Mg2Hg2ZnS5 (R3m) / PBEsol / theoretical band-gap energy: 0.51 eV
CsClF6 (R-3, #148) / r²SCAN+D3(BJ) / theoretical band-gap energy: 3.85 eV
Ge3Si2C3 (Fmm2, #42) / HSE06 / theoretical band-gap energy: 0.84 eV
V2WMoS8 (Imm2) / OFR2 / theoretical band-gap energy: 0.00 eV
C28H16N2 (C2/c, #15) / r²SCAN+D3(BJ) / theoretical band-gap energy: 1.62 eV
CaIn (Pm-3m, #221) / HSE12s+SOC / theoretical band-gap energy: 0.00 eV
HgGeO3 (R-3c) / HSE06 / theoretical band-gap energy: 1.62 eV
C15 YNi2 / r²SCAN / theoretical band-gap energy: 0.00 eV
Mn4Hg2SeTe5 (Cm, #8) / PBEsol+DMFT / theoretical band-gap energy: 0.82 eV
TlPtBiO6 (P312) / HSE06 (remark: doubtful) / theoretical band-gap energy: 0.70 eV
V9Nb2 (C2/m), at 3 GPa / vdW-DF3-opt2 / theoretical band-gap energy: 0.00 eV
Ru2Ni3PtAl6 (P4/mmm) / LDA / theoretical band-gap energy: 0.00 eV
Ti3FeS6 (R-3, #148) / vdW-DF3-opt1 / theoretical band-gap energy: 0.00 eV
MgZnO2 (C2/m, #12), at a pressure of 16 GPa / PBEsol+D3 / theoretical band-gap energy: 2.63 eV [experimental value: MgZnO2 (alloy, P63mc): band gap 4.5 eV (film)]
Ta3Pb (I-42m, #121) / HSEsol / theoretical band-gap energy: 0.00 eV [experimental value: Ta3Pb (Pm-3n): band gap 0 eV (a metal, no gap)]
Al3Mo2Cu (P4/mmm), -1% biaxial strain in the (001) plane / HSE06 / theoretical band-gap energy: 0.00 eV
LiMgSc8Cd2Zn4 (P2/m, #10) / N12 / theoretical band-gap energy: 0.00 eV
ZrTaNb6 (Amm2, #38) / r²SCAN / theoretical band-gap energy: 0.00 eV
YbFe2Ge2 (I4/mmm), spins alternating (110) planes / HSE06 / theoretical band-gap energy: 0.00 eV [experimental value: YbFe2Ge2 (I4/mmm): band gap 0 eV (a metal, no gap)]
SrMgSi (Pnma) / HSE06 / theoretical band-gap energy: 0.36 eV
Fe3Au5 (Cmmm, #65) / r²SCAN / theoretical band-gap energy: 0.00 eV
PbSn2HgTe4 (Cmmm, #65) / r²SCAN / theoretical band-gap energy: 0.00 eV
ZrV2Se4Te2 (P3m1, #156), non-spin-polarized / rev-vdW-DF2 / theoretical band-gap energy: 0.00 eV
ZrSeTe (I212121) / GW (G0W0@HSE06) / theoretical band-gap energy: 2.26 eV